compound	symmetry	system	expt.	theory	remark	result
zinc-blende SnC	-	-	-	LDA	-	calculated band gap E<sub>g</sub> 0.82 eV
SnSiO<sub>4</sub>	Pmn2<sub>1</sub>	-	-	HSE06@PBE	-	calculated minimum direct band gap 3.539 eV
Cu3VSeS3	R3m	+2.25% biaxial strain in the (0001) plane, other dimensions held	-	PBE0	-	calculated band gap E<sub>g</sub> 2.78 eV
In2Ga3P2As3	Imm2	-1.5% uniaxial strain along [001]	-	PBEsol	-	electron effective mass m* 0.03 m_e
InAlP<sub>2</sub>	P3m1	-	-	PET-MAD-S 1.6+D3(BJ) (machine-learned potential)	-	mean atomic volume 22.7 Å^3/atom
BN	P-6m2	-	BN (c-BN (cubic)): formation enthalpy -266.8 kJ/mol, or -1.383 eV/atom (298 K, fluorine bomb calorimetry)	r2SCAN+rVV10	doubtful: it includes the strain energy of another functional's geometry	ΔH<sub>f</sub> -1.45 eV per atom
HfSnSe<sub>2</sub>Te<sub>2</sub>	-	sheet	-	RPBE	-	DOS within ~0.2 eV of E<sub>F</sub> 0.266 states/eV per atom
CuF<sub>2</sub>	-	sheet, on the lattice of AgF2	-	MS2	-	maximum local spin moment 0.777 μB
Ge3C	P63mc	-	-	PET-OMat-S (machine-learned potential)	without LO-TO splitting	ω<sub>max</sub>(Γ) 574 1/cm
SnGe<sub>3</sub>TeSe<sub>3</sub>	Pm	+2.4% biaxial strain in the (001) plane	-	rVV10	-	electron effective mass m* 0.26 m_e
LiZnSb	P6<sub>3</sub>mc	-	-	GLLB-SC	-	calculated band gap E<sub>g</sub> 0.79 eV
TiSiO<sub>4</sub>	P2	-	-	PBE	doubtful	hole effective mass (harmonic mean over directions) 2.232 m_e
ZnAl<sub>2</sub>O<sub>4</sub> spinel	-	-2.4% biaxial strain in the (001) plane	-	LDA	-	hole effective mass (harmonic mean over directions) 1.125 m_e
NbMoS<sub>2</sub>Se<sub>2</sub>	P-6m2	-3% biaxial strain in the (0001) plane	-	rev-vdW-DF2	-	DOS within ~0.2 eV of E<sub>F</sub> 0.509 states/eV per atom; E<sub>strain</sub> 26.99 meV per atom; average of the two in-plane principal stresses (tension taken as positive) -7.353 GPa
CoCuAl5	Cm	-1.2% uniaxial strain along [010]	-	r²SCAN	-	unit-cell parameter a 11.96 Å; b 2.664 Å; c-axis length 6.362 Å; density ρ 4.352 g/cm³; average distance from each atom to its closest neighbor 2.506 Å; smallest first-neighbour distance of aluminum 2.463 Å
RuCo<sub>7</sub>	Cmm2	-	-	PET-OMat-S (machine-learned potential)	without LO-TO splitting	ω<sub>max</sub>(Γ) 275 1/cm
CdZnS2	P-4m2	-	-	AM05	-	electron effective mass m* 0.15 m_e
Ga<sub>6</sub>P<sub>5</sub>As	P3m1	-	-	r²SCAN	-	mean atomic volume 20.7 Å^3/atom
Zn<sub>2</sub>SnGeN<sub>4</sub>	Pc	+2% uniaxial strain along [100]	-	PBEsol	-	E<sub>strain</sub> 4.097 meV per atom; σ<sub>uniaxial</sub> (tensile > 0) 5.461 GPa
chalcopyrite MgSiN<sub>2</sub>	I-42d	-	MgSiN2 (Pna21): Debye temperature 900 K (polycrystal, from elastic constants)	LDA	-	elastic-constant Debye temperature T<sub>D</sub> 830.9 K
H2CdO2	-	sheet	-	r²SCAN	without LO-TO splitting	ω<sub>max</sub>(Γ) 3859 1/cm
Al<sub>2</sub>TaNbN<sub>4</sub>O<sub>2</sub>	P1	-2.4% uniaxial strain along [100]	-	PBE	-	mean atomic volume 16.4 Å^3/atom
LaLuSc<sub>2</sub>O<sub>6</sub>	P-3m1	-	-	r²SCAN	-	hole effective mass (harmonic mean over directions) 2.014 m_e
WTiRu<sub>2</sub>O<sub>8</sub>	P2/m	-0.75% uniaxial strain along [001]	-	PBEsol	-	calculated band gap E<sub>g</sub> 0.00 eV